DFT results

## rhombohedral VMo2CrO6 in R3, #146, at 2 GPa
r2SCAN+rVV10 results
average DOS within approximately ±0.2 eV of the Fermi level: 0.431 states/eV per atom

## rhombohedral Sr3CuAg2As3 in R32, #155, at 4 GPa
TM results
average DOS within approximately ±0.2 eV of the Fermi level: 0.199 states/eV per atom

## orthorhombic Ca2RuIrGaSi in Pmm2, #25, sheared by +4.5% between the [010] and [100] axes
PBEsol results
average DOS within approximately ±0.2 eV of the Fermi level: 0.319 states/eV per atom
strain energy per atom: 9.628 meV per atom
shear stress: 3.392 GPa

## tetragonal ZrNbMo in I4mm, #107
LDA results
average DOS within approximately ±0.2 eV of the Fermi level: 1.211 states/eV per atom
mean carrier speed at the Fermi energy: 3.239 10⁵ m/s

## tetragonal RuCu8 in I4/mmm, #139
WC results
average DOS within approximately ±0.2 eV of the Fermi level: 0.692 states/eV per atom

## cubic Mn2CoIn in F-43m, #216
HISS results
remark: not the ground state
average DOS within approximately ±0.2 eV of the Fermi level: 0.419 states/eV per atom
electron spin polarization in an energy window around E_F: -59.90 %
maximum spin magnetic moment on a single atom: 4.557 μB

## orthorhombic ZrV3C4 in Pmmm, #47
optB88-vdW results
average DOS within approximately ±0.2 eV of the Fermi level: 0.498 states/eV per atom

## monoclinic TaWGe2 in Pm, #6
HSE03 results
average DOS within approximately ±0.2 eV of the Fermi level: 0.422 states/eV per atom
mean carrier speed at the Fermi energy: 5.595 10⁵ m/s

## PdCoO2 delafossite
LDA results
average DOS within approximately ±0.2 eV of the Fermi level: 0.196 states/eV per atom
mean carrier speed at the Fermi energy: 4.479 10⁵ m/s

## hexagonal SrMgGa4 in P6/mmm, #191
MS1 results
average DOS within approximately ±0.2 eV of the Fermi level: 0.456 states/eV per atom

## tetragonal MgZr3 in I4/mmm, #139, biaxial ε_∥ = +1.5%, (001) plane
HSE06 results
remark: doubtful: the average over energy may be far from the value at the Fermi level itself, and can even change the other way
average DOS within approximately ±0.2 eV of the Fermi level: 0.578 states/eV per atom

## tetragonal NiSi2 in I4/mcm, #140
r2SCAN results
average DOS within approximately ±0.2 eV of the Fermi level: 0.249 states/eV per atom
Drude plasma energy ħω_p averaged over directions: 5.241 eV
unscreened plasma energy in the basal plane: 5.505 eV
free-carrier plasma energy in the c direction: 4.670 eV
directionally averaged resistivity–mean free path product: 14.01 10⁻¹⁶ Ω m²
(ρλ)_ab: 12.90 10⁻¹⁶ Ω m²
experimental value: NiSi2 (Fm-3m): plasma energy 4.6 eV (Drude fit to optical constants); NiSi2 (Fm-3m): plasma energy 4.6 eV

## tetragonal MgScCuPt in P4mm, #99
HSE06 results
average DOS within approximately ±0.2 eV of the Fermi level: 0.412 states/eV per atom

## monoclinic NiPtCu8 in P2/m, #10
r2SCAN results
average DOS within approximately ±0.2 eV of the Fermi level: 0.381 states/eV per atom

## cubic Hf2FeCu in Fm-3m, #225
r2SCAN+rVV10 results
average DOS within approximately ±0.2 eV of the Fermi level: 0.654 states/eV per atom
mean carrier speed at the Fermi energy: 3.916 10⁵ m/s
electron spin polarization in an energy window around E_F: -3.14 %
maximum spin magnetic moment on a single atom: 1.482 μB

## W2Cr3Fe in Amm2
LDA results
average DOS within approximately ±0.2 eV of the Fermi level: 1.112 states/eV per atom
electron spin polarization in an energy window around E_F: 33.68 %
maximum spin magnetic moment on a single atom: 1.468 μB

## orthorhombic La4RuIr in Cmmm, #65
r2SCAN results
average DOS within approximately ±0.2 eV of the Fermi level: 0.640 states/eV per atom
Drude plasma energy ħω_p averaged over directions: 2.600 eV
directionally averaged resistivity–mean free path product: 26.96 10⁻¹⁶ Ω m²

## orthorhombic BaSrMg4 in Imm2, #44
TM results
average DOS within approximately ±0.2 eV of the Fermi level: 0.883 states/eV per atom

## monoclinic La2AgAuIn2Ga4 in C2, #5, biaxial ε_∥ = -0.8%, (001) plane
r2SCAN-L results
average DOS within approximately ±0.2 eV of the Fermi level: 0.316 states/eV per atom

## NiAlGe in F-43m
N12 results
average DOS within approximately ±0.2 eV of the Fermi level: 0.323 states/eV per atom
mean carrier speed at the Fermi energy: 9.430 10⁵ m/s

## L12 Ni3Sn
OFR2 results
average DOS within approximately ±0.2 eV of the Fermi level: 0.685 states/eV per atom
mean carrier speed at the Fermi energy: 1.477 10⁵ m/s

## Pt2B in P63/mmc
PBEsol results
average DOS within approximately ±0.2 eV of the Fermi level: 0.580 states/eV per atom

## trigonal Y2Zn6In in P-3m1, #164
HISS results
average DOS within approximately ±0.2 eV of the Fermi level: 0.469 states/eV per atom

## rhombohedral CaScTeSe in R3m, #160
PBEsol results
average DOS within approximately ±0.2 eV of the Fermi level: 0.502 states/eV per atom
mean carrier speed at the Fermi energy: 4.381 10⁵ m/s
Voigt–Reuss–Hill shear modulus: 37.70 GPa
VRH Young's modulus: 93.71 GPa
C11: 107.6 GPa
C12: 29.28 GPa